Compound & Symmetry & System & Functional & Remark & Result & lab value \\
\hline
dry ice (CO2) & - & external pressure of 8 GPa & r2SCAN+D4 & - & computed direct band gap 7.990 eV & - \\
Ga3In2N4Sb & Cm & - & MACE-MPA-0 (machine-learned potential) & - & Hill-averaged shear modulus GH 40.61 GPa; aggregate Young's modulus Y (VRH) 106.4 GPa; Poisson's ratio (Voigt–Reuss–Hill average) 0.310; longitudinal acoustic velocity (polycrystalline average) 4.795 km/s; transverse wave speed cT in a polycrystalline solid 2.517 km/s; Debye temperature (elastic) 332.8 K & - \\
As2CuK4Rb & R-3m & - & r²SCAN & - & E_form -0.46 eV/atom & - \\
AgCoRu & P3m1 & - & TM & - & magnetization M 0.53 μB/atom & - \\
α-PbO2-type O2Sn & Pbcn & [001] axis strained uniaxially by -2.4% & HSE06 & - & computed band-gap energy 3.29 eV & O2Sn (Pbcn): band gap = 3.74 eV (film, optical transmission) \\
Zr2MoAu & P4/mmm & - & PBEsol & - & atomic volume 18.6 Å³ per atom & - \\
Sr2CaCoS6 & P21/c & no spin & HSE06 & - & DOS within ~0.4 eV of EF 0.096 states/eV per atom & - \\
BiO4Ta & P2/c & cell parameters taken from InTaO4 & PBEsol & - & me* 0.82 m0 & - \\
N5Ta2W3 & Amm2 & - & SCAN & - & DOS within ~0.2 eV of EF 0.373 states/eV per atom & - \\
HfRu2Ti2V2Zr & P-4m2 & - & LDA & doubtful: it includes the strain energy of another functional's geometry & E_form -0.21 eV/atom & - \\
CoPd & R-3m & external pressure of 9 GPa & PBEsol & - & a 2.604 Å; unit-cell parameter c 12.52 Å; ρ_calc 11.20 g cm⁻³; average nearest-neighbor distance 2.572 Å; shortest Pd–neighbor distance in the first coordination shell 2.572 Å; longest Pd–neighbour distance in the first coordination sphere 2.604 Å & - \\
Ba4Mg3Cd & P4/mmm & - & PET-OMAD-S (machine-learned potential) & - & E_form -0.10 eV/atom & - \\
CdKS4SnTl & I222 & - & PBEsol & - & hole effective mass mh* harmonically averaged over directions 3.302 m0; Hill-averaged shear modulus GH 14.64 GPa; aggregate Young's modulus Y (VRH) 37.57 GPa; Poisson's ratio (Voigt–Reuss–Hill average) 0.283; longitudinal acoustic velocity (polycrystalline average) 3.093 km/s & - \\
Li3S3Sb & R-3 & (0001) plane strained biaxially by +1% & r²SCAN & - & computed band-gap energy 2.36 eV & - \\
Pt5Rh & P4/mmm & - & PET-OMat-S (machine-learned potential) & - & E_form -0.01 eV/atom & - \\
GaS2V & R-3m & - & PET-OMAD-S (machine-learned potential) & without LO-TO splitting & highest optical phonon frequency at Γ 456 cm-1 & - \\
GaIn3N3Sb & Amm2 & - & HSE06 & - & Debye temperature (elastic) 303.0 K & - \\
GaSe & P6_3/mmc & - & LDA & - & E_form -0.32 eV/atom & GaSe (phase not stated): formation enthalpy = -35 kcal/mol, or -0.759 eV/atom (298 K, combustion calorimetry) \\
ordered Ta0.5Nb0.5N & Imm2 & (001) plane strained biaxially by -3% & GW (G₀W₀@PBE) & - & computed band-gap energy 0.48 eV & - \\
CuIO6Sr & P-31c & - & PBEsol+DMFT & - & highest long-lived on-site d-electron moment in the paramagnetic (PM) phase 1.605 μ_B; highest instantaneous on-site magnetic moment of the d electrons 1.691 μ_B & - \\
C14N2H6SeS & P1 & external pressure of 1.5 GPa & r2SCAN+D3(BJ) & - & atomic volume 10.3 Å³ per atom & - \\
HfFe4Al8 & I4/mmm & at 5 GPa & LDA & - & DOS within ~0.4 eV of EF 0.565 states/eV per atom; spin polarization near the Fermi level -6.41 %; maximum spin magnetic moment on a single atom 1.068 μ_B; MAE (positive for easy axis) -0.128 meV atom⁻¹; magnetocrystalline anisotropy constant K (K > 0 for an easy axis) -1.591 MJ/m³; orbital contribution to the magnetic moment of the most magnetic element 0.026 μ_B & - \\
perovskite O3ScV & - & [010] axis strained uniaxially by -0.5% & PBEsol & - & atomic volume 9.9 Å³ per atom & - \\
Sb2U & P4/nmm & [110] axis strained uniaxially by +1.5% & PBEsol & - & atomic volume 25.9 Å³ per atom & unstrained Sb2U (P4/nmm): volume = 26.59 Å³/atom (diffraction) \\